vdW-DF2 gives HfNiGe [F-43m] an atomic volume of 17.9 Å3/atom.
DFT-LDA predicts that hexagonal ZrNb2C [P63/mmc] has an atomic volume of 15.8 Å3/atom.
When ZrSiS (P4/nmm) is measured, the volume is 16.95 Å³/atom (diffraction). PET-OMAD-S (machine-learned potential) gives tetragonal ZrSiS (zirconium silicon sulfide) [P4/nmm] an atomic volume of 16.6 Å3/atom.
DFT (PBE) gives trigonal InAl2N3 [P3m1] an atomic volume of 12.4 Å3/atom.
In the lab, SiO2 (P3221) shows a volume of 12.57 Å³/atom (diffraction). rigid-ion Morse (force field) gives tetragonal SiO2 (silica) [I41/amd] (remark: doubtful: it relaxed to a cell whose proportions differ from the given one's by over 8%) an atomic volume of 9.0 Å3/atom.
When Y (P63/mmc) at ambient pressure is measured, the volume is 33.18 Å³/atom (diffraction). MEAM (force field) gives hcp yttrium [P63/mmc] (at 4 GPa) an atomic volume of 30.7 Å3/atom.
When Pd (Fm-3m) is measured, the volume is 14.75 Å³/atom (diffraction). DFT (PBEsol) predicts that Pd (palladium) has an atomic volume of 14.5 Å3/atom.
When LiPN2 (I-42d) is measured, the volume is 9.31 Å³/atom (diffraction). DFT (PBEsol) gives tetragonal LiPN2 [I-42d] an atomic volume of 9.3 Å3/atom.
DFT (PBEsol) gives B2 rhodium aluminide [Pm-3m] an atomic volume of 13.1 Å3/atom.
PET-OMAD-S (machine-learned potential) gives tetragonal Sc2InN3 [I4/mmm] (+1.2% uniaxial strain along [001]) an atomic volume of 11.7 Å3/atom.
As measured, unstrained Ag2F (P-3m1) has a volume of 14.56 Å³/atom (diffraction). r2SCAN meta-GGA gives silver subfluoride (Ag2F) [P-3m1] (+1% uniaxial strain along [1-100]) an atomic volume of 14.9 Å3/atom.
As measured, unstrained Li3Sb (Fm-3m) has a volume of 17.64 Å³/atom (diffraction). DFT-LDA predicts that cubic Li3Sb (lithium antimonide) [Fm-3m] (-1.6% biaxial strain in the (001) plane) has an atomic volume of 16.2 Å3/atom.
When HfIr3 (Pm-3m) is measured, the volume is 15.13 Å³/atom (diffraction). optB88-vdW predicts that L12 HfIr3 has an atomic volume of 15.6 Å3/atom.
DFT-LDA gives cubic K4ClF3 [Pm-3m] an atomic volume of 20.9 Å3/atom.
r2SCAN meta-GGA predicts that rhombohedral K2SrC2O6 [R-3m] has an atomic volume of 14.9 Å3/atom.
MACE-MPA-0 (machine-learned potential) predicts that ScTiN2 [P4/mmm] (1 + 1 superlattice) has an atomic volume of 10.5 Å3/atom.
PET-MAD-S 1.6 (machine-learned potential) gives cubic Ru2CuAl [Fm-3m] an atomic volume of 13.0 Å3/atom.
DFT (PBEsol) gives sulvanite Cu3NbTe4 an atomic volume of 25.2 Å3/atom.
In the lab, NiSi2 (Fm-3m) shows a volume of 13.17 Å³/atom (diffraction). r2SCAN meta-GGA predicts that NiSi2 [Fm-3m] has an atomic volume of 13.0 Å3/atom.
In experiments on Ag (Fm-3m) at ambient pressure, the volume is 17.06 Å³/atom (diffraction). r2SCAN meta-GGA gives Ag (silver) (at 3 GPa) an atomic volume of 16.8 Å3/atom.
When RbI (Fm-3m) is measured, the volume is 49.21 Å³/atom (diffraction). PBE+D3(BJ) gives rock-salt RbI [Fm-3m] an atomic volume of 49.1 Å3/atom.
When BaF2 (Fm-3m) is measured, the volume is 19.86 Å³/atom (diffraction). PBEsol+D3 predicts that frankdicksonite (barium fluoride) has an atomic volume of 19.1 Å3/atom.
r2SCAN meta-GGA gives LaGa6 [Pm-3m] an atomic volume of 28.1 Å3/atom.
EAM (force field) gives cubic ordered W0.75Mo0.25 [Pm-3m] an atomic volume of 17.4 Å3/atom.
As measured, PbS (Fm-3m) at ambient pressure has a volume of 25.98 Å³/atom (200 K, diffraction). DFT-LDA predicts that galena (PbS) [Fm-3m] (at 3 GPa) has an atomic volume of 23.8 Å3/atom.
In experiments on ZnO (P63mc) at ambient pressure, the volume is 11.80 Å³/atom (diffraction). DFT (PBEsol) predicts that ZnO [F-43m] (at 6 GPa) has an atomic volume of 11.3 Å3/atom.
DFT-LDA gives B2 AlIr [Pm-3m] an atomic volume of 13.1 Å3/atom.
DFT (PBE) predicts that tetragonal Ga3P2As [I-4m2] has an atomic volume of 22.2 Å3/atom.
Experimentally, Pb (P63/mmc) has a volume of 29.31 Å³/atom (diffraction). DFT (PBEsol) predicts that hcp lead has an atomic volume of 29.9 Å3/atom.
DFT (PBEsol) predicts that tetragonal ordered Cs0.5Rb0.5H [P4/mmm] has an atomic volume of 28.7 Å3/atom.
RPBE predicts that trigonal ordered CdS0.5Se0.5 [P3m1] has an atomic volume of 29.0 Å3/atom.
In the lab, unstrained TiC (Fm-3m) shows a volume of 10.13 Å³/atom (diffraction). DFT (PBE) predicts that rock-salt TiC [Fm-3m] (-1.5% uniaxial strain along [111]) has an atomic volume of 10.1 Å3/atom.